At the the Boltzmann equation for a metal (on r²SCAN's electron-phonon coupling, with PBEsol's spin-orbit correction) level, TaW2 in #139 (spin-orbit: if heavy) shows a resistivity due to electron-phonon scattering at room temperature of 5.64 μΩ-cm, a r2SCAN electron-phonon resistivity at room temperature in the lowest-resistivity direction, including any SOC correction of 5.25 μΩ-cm, a maximum-to-minimum directional resistivity ratio from r2SCAN with any spin-orbit coupling correction of 1.26, an electron λ_mfp (300 K, r2SCAN, any SOC correction applied) of 20.3 nm, an electron Drude lifetime τD at room temperature from r2SCAN, with spin–orbit correction if any of 21.5 fs and a r2SCAN resistivity of a square wire of width 8 nm at room temperature, including any spin-orbit correction of 19.5 μΩ-cm. At the phonons alone in PBEsol, with the spins held in order, at 300 K level, Ni6Pd in #148 shows a resistivity due to electron-phonon scattering at room temperature of 2.47 μΩ-cm and an electron MFP for e-ph scattering ℓe-ph(300 K) of 60.6 nm. According to phonons alone in r²SCAN, at 300 K, C3Cr4N in #187 (spin-orbit: if heavy) has a resistivity due to electron-phonon scattering at room temperature of 7.81 μΩ-cm and an electron λ_mfp (300 K, r2SCAN, any SOC correction applied) of 22.4 nm. At the phonons alone in r²SCAN, at 300 K level, BeSiTi in #74 (spin-orbit: if heavy) shows a resistivity due to electron-phonon scattering at room temperature of 21.75 μΩ-cm and an electron λ_mfp (300 K, r2SCAN, any SOC correction applied) of 17.3 nm. According to phonons alone in r²SCAN, at 300 K, B3BeSc2 in #191 (spin-orbit: if heavy) has a resistivity due to electron-phonon scattering at room temperature of 20.77 μΩ-cm and an electron λ_mfp (300 K, r2SCAN, any SOC correction applied) of 7.1 nm. At the phonons alone in r²SCAN, at 300 K level, GeTi2 in #189 (spin-orbit: if heavy) shows a resistivity due to electron-phonon scattering at room temperature of 35.95 μΩ-cm and an electron mean free path at room temperature of 6.8 nm. According to phonons alone in r²SCAN, at 300 K, Cu2Ge2Y in #139 (spin-orbit: if heavy) has a resistivity due to electron-phonon scattering at room temperature of 14.07 μΩ-cm and an electron λ_mfp (300 K, r2SCAN, any SOC correction applied) of 13.9 nm. According to phonons alone in r²SCAN, at 300 K, C2ScV in #194 (spin-orbit: if heavy) has a resistivity due to electron-phonon scattering at room temperature of 12.20 μΩ-cm and an electron λ_mfp (300 K, r2SCAN, any SOC correction applied) of 11.3 nm. At the phonons alone in r²SCAN, at 300 K level, B8O3Sc7 in #164 (spin-orbit: if heavy) shows a resistivity due to electron-phonon scattering at room temperature of 23.50 μΩ-cm and an electron λ_mfp (300 K, r2SCAN, any SOC correction applied) of 10.2 nm. At the phonons alone in PBEsol, with the spins held in order, at 300 K level, FeNi4 in I4/m shows a resistivity due to electron-phonon scattering at room temperature of 2.26 μΩ-cm and an electron MFP for e-ph scattering ℓe-ph(300 K) of 67.1 nm. Experimentally, FeNi4 (fcc solid solution, Fm-3m) has a resistivity of 14.5 μΩ cm (295 K). According to phonons alone in PBEsol, with the spins held in order, at 300 K, Fe2IrAu5 in P4/mmm has a resistivity due to electron-phonon scattering at room temperature of 22.51 μΩ-cm and an electron MFP for e-ph scattering ℓe-ph(300 K) of 10.0 nm. At the phonons alone in r²SCAN, at 300 K level, C3OScZr3 in #123 (spin-orbit: if heavy) shows a resistivity due to electron-phonon scattering at room temperature of 23.42 μΩ-cm and an electron λ_mfp (300 K, r2SCAN, any SOC correction applied) of 8.8 nm. At the phonons alone in r²SCAN, at 300 K level, Al3BC7Zr6 in #160 (spin-orbit: if heavy) shows a resistivity due to electron-phonon scattering at room temperature of 33.37 μΩ-cm and an electron λ_mfp (300 K, r2SCAN, any SOC correction applied) of 12.6 nm. At the the Boltzmann equation for a metal (on r²SCAN's electron-phonon coupling, with PBEsol's spin-orbit correction) level, rock-salt HfC in Fm-3m (spin-orbit: if heavy) shows a resistivity due to electron-phonon scattering at room temperature of 14.88 μΩ-cm, a r2SCAN electron-phonon resistivity at room temperature in the lowest-resistivity direction, including any SOC correction of 14.88 μΩ-cm, a maximum-to-minimum directional resistivity ratio from r2SCAN with any spin-orbit coupling correction of 1.00, an electron λ_mfp (300 K, r2SCAN, any SOC correction applied) of 25.3 nm and an electron Drude lifetime τD at room temperature from r2SCAN, with spin–orbit correction if any of 28.8 fs. When it is measured, the resistivity is 45 μΩ cm (rock salt). At the phonons alone in r²SCAN, at 300 K level, H2S2Sc3 in #166 (spin-orbit: if heavy) shows a resistivity due to electron-phonon scattering at room temperature of 30.95 μΩ-cm and an electron λ_mfp (300 K, r2SCAN, any SOC correction applied) of 6.5 nm. At the phonons alone in PBEsol, with the spins held in order, at 300 K level, L12 FeNi3 in #221 shows a resistivity due to electron-phonon scattering at room temperature of 2.05 μΩ-cm and an electron MFP for e-ph scattering ℓe-ph(300 K) of 66.3 nm.